First-principles data

AsFeHLiO5 (space group P-1) by r2SCAN+rVV10 → volume 10 Å³/atom; vs observed: volume 10.33 Å³/atom (120 K, diffraction)
VMoO5 (vanadyl molybdate) (space group P4/nmm) by GGA-PBE → volume 15 Å³/atom; vs observed: VMoO5 (P4/n): volume 13.30 Å³/atom (diffraction)
FeAu2(CN)4 (space group C2/m) by r²SCAN → volume 16 Å³/atom
MgSmTl (space group P-62m) by GGA-PBE → volume 27 Å³/atom; vs observed: volume 25.92 Å³/atom (diffraction)
NiCl2 (nickel(II) chloride) (space group R-3m) by GGA-PBE → volume 24 Å³/atom; vs observed: volume 20.31 Å³/atom (diffraction)
Ni2Ta3W5 (space group P4mm) by GGA-PBE → volume 16 Å³/atom
GaLi6Si (space group R3m) by r²SCAN → volume 15 Å³/atom
AgCu3S2 (space group P2_1) by r²SCAN → volume 18 Å³/atom
RbAu (rubidium auride) (space group Pnma) by r2SCAN+rVV10 → volume 35 Å³/atom; vs observed: RbAu (Pm-3m): volume 34.64 Å³/atom (diffraction)
ZrWO4F2 (space group P1) by r²SCAN → volume 15 Å³/atom
Br2CDy2 (space group P-3m1) by GGA-PBE → volume 26 Å³/atom
CrMnRbS2 (space group Cccm) by r²SCAN → volume 22 Å³/atom